Q: What does r2SCAN meta-GGA give for orthorhombic MoCoNi2Si5 (Imm2) (-2% biaxial strain in the (100) plane)?
A: The atomic volume is 13.0 Å³/atom.

Task: estimate the r2SCAN meta-GGA result for rhombohedral Hg7Se5Te2 (R3m).
Answer: ρ 7.777 g/cm^3, average nearest-neighbor distance 2.699 angstrom, a-axis lattice constant 4.459 angstrom, cell length c 76.41 angstrom and mean bond length between the Hg site and its 4 nearest neighbours 2.732 angstrom

Q: What does DFT-LDA give for rhombohedral Sc4Ru (R-3m)?
A: The density of electronic states g(E) within roughly 0.2 eV on either side of the Fermi level is 1.171 states/eV per atom.

Q: What does DFT (PBEsol) give for Co4Ni (Immm) (-1.6% biaxial strain in the (100) plane)?
A: The atomic volume is 10.1 Å³/atom.

Task: estimate the r2SCAN meta-GGA result for MnRh3Ga2 (P-3m1) (spins parallel).
Answer: magnetic moment 0.77 Bohr magnetons per atom

Q: What does rev-vdW-DF2 give for monoclinic Sn2HfF8 (C2/m)?
A: The a-axis lattice constant is 10.22 angstrom, the b is 7.622 angstrom, the cell length c is 5.057 angstrom, the ρ is 5.034 g/cm^3, the average nearest-neighbor distance is 2.069 angstrom and the β angle of the conventional unit cell is 108.0 deg.

Task: estimate the HSE06 hybrid DFT result for EuCa6 (R-3) (-1.2% biaxial strain in the (0001) plane).
Answer: theoretical band gap 0.00 eV

Task: estimate the GAM result for cubic PbSrCrSnO6 (F-43m) (on the lattice of BaSrCrSnO6).
Answer: magnetic moment 0.20 Bohr magnetons per atom

Task: estimate the r2SCANh result for orthorhombic Al2Ga3As5 (Imm2).
Answer: theoretical band gap 1.96 eV
In the lab, Al0.40Ga0.60As (alloy, F-43m) shows a band gap of 1.92 eV (film, 296 K, band-edge photoluminescence peak energy, composition by AES).

Q: What does LAK give for YPd2Pb2 (I4/mmm) (remark: doubtful: it relaxed to a cell whose proportions differ from the given one's by over 8%)?
A: The reflectance at 589 nm is 44.24 %, the real part of the complex refractive index at 589 nm is 2.542, the k (589 nm) is 2.385, the real part of the complex refractive index at 193 nm is 0.983 and the k (193 nm) is 1.920.

Task: estimate the r2SCAN meta-GGA result for monoclinic Pd4AuCuSn4 (Pm) (+1.2% uniaxial strain along [010]).
Answer: distance from palladium to the furthest atom in its first coordination sphere 3.065 angstrom and average transverse strain -0.412 %

Q: What does HSE06 hybrid DFT give for Y4Al5Zn (Amm2) (+1% uniaxial strain along [100], other dimensions held)?
A: The theoretical band gap is 0.00 eV.

Q: What does r2SCAN meta-GGA give for orthorhombic Pt2NiCu9 (Cmmm) (+4.5% biaxial strain in the (001) plane)?
A: The density of electronic states g(E) within roughly 0.4 eV on either side of the Fermi level is 0.495 states/eV per atom, the energy difference ΔE with respect to the unstrained lattice is 14.03 meV/atom and the average in-plane normal stress (+ tensile, − compressive) is 3.635 GPa.

Task: estimate the HSE06 hybrid DFT result for monoclinic Sr2WTiO6 (C2/m) (-1.6% uniaxial strain along [100]).
Answer: theoretical band gap 0.00 eV

Task: estimate the TM result for hexagonal SrPtAu4 (P-6m2).
Answer: E_f -0.38 eV atom⁻¹

Q: What does r2SCAN meta-GGA give for tetragonal WIn2OF5 (I4mm) (at 12 GPa)?
A: The atomic volume is 13.7 Å³/atom.

Task: estimate the r2SCAN meta-GGA result for hexagonal NbCrPt6 (P-6m2).
Answer: ρ 17.84 g/cm^3, cell length c 4.560 angstrom and mean bond length between the Nb site and its 12 nearest neighbours 2.786 angstrom

Q: What does r2SCAN meta-GGA give for indium mononitride (+1.12% shear strain between [1-100] and [11-20])?
A: The average nearest-neighbor distance is 2.160 angstrom, the shortest In–neighbor distance in the first coordination shell is 2.160 angstrom and the distance from indium to the furthest atom in its first coordination sphere is 2.171 angstrom.

Task: estimate the DFT (PBEsol) result for ZrRuFePb (F-43m).
Answer: lowest optical-branch frequency at the BZ center (negative for an imaginary mode) 164.4 1/cm

Q: What does DFT-LDA give for trigonal MoGe3S4Se4 (P3m1) (remark: doubtful: it includes the strain energy of another functional's geometry)?
A: The E_f is -0.31 eV atom⁻¹.

Task: estimate the r2SCAN meta-GGA result for hexagonal Ni5Si (P-62m).
Answer: atomic volume 10.4 Å³/atom

Task: estimate the DFT (PBEsol) result for Ag2ZnSiS4 (I-4).
Answer: hole effective mass (harmonic mean over directions) 0.916 m_e, GH 20.91 GPa, Young's modulus (Voigt–Reuss–Hill average) 57.30 GPa, c11 96.16 GPa and c12 66.46 GPa

Task: estimate the rVV10 result for C8H26Al2N4 (P-1) (remark: doubtful: the cell isn't fully relaxed).
Answer: atomic volume 8.2 Å³/atom

Task: estimate the HSE06 hybrid DFT result for orthorhombic In4AlP4Sb (Imm2) (-3% biaxial strain in the (001) plane).
Answer: theoretical smallest direct gap 0.957 eV and median of the energy distribution of optical transitions 4.699 eV

Task: estimate the OFR2 result for tetragonal Hg2BeTe3 (I4/mmm) (remark: doubtful: it includes the strain energy of another functional's geometry).
Answer: E_f 0.05 eV atom⁻¹

Task: estimate the r2SCAN meta-GGA result for trigonal Lu2O (P-3m1).
Answer: E_f -1.95 eV atom⁻¹

Q: What does DFT (PBEsol) give for cubic Ag3SO4F (P-43m) (-2.4% biaxial strain in the (001) plane)?
A: The atomic volume is 13.4 Å³/atom.

Task: estimate the DSH result for orthorhombic lead dichloride (+2.25% shear strain between [010] and [100]).
Answer: theoretical smallest direct gap 5.800 eV
As measured, PbCl2 (Pnma) has a band gap of 4.86 eV (probably a direct gap, at an unstated temperature, from optical spectra, on microcrystals embedded in NaCl).

Task: estimate the r2SCAN meta-GGA result for orthorhombic magnesium orthovanadate (Cmce).
Answer: E_f -2.88 eV atom⁻¹

Task: estimate the SevenNet-l3i5+D3(BJ) (machine-learned potential) result for monoclinic C6H9InF3NO (P21/c).
Answer: atomic volume 10.3 Å³/atom

Task: estimate the HSE03+SOC result for tetragonal La3AuN3 (P4/mmm) (+2.25% uniaxial strain along [100], other dimensions held).
Answer: density of electronic states g(E) within roughly 0.2 eV on either side of the Fermi level 0.238 states/eV per atom, energy difference ΔE with respect to the unstrained lattice 5.664 meV/atom and uniaxial tensile stress (negative in compression) 4.330 GPa

Task: estimate the r2SCAN meta-GGA result for cubic Ag2HfSO6 (Fm-3m).
Answer: CBM effective mass 0.33 m_e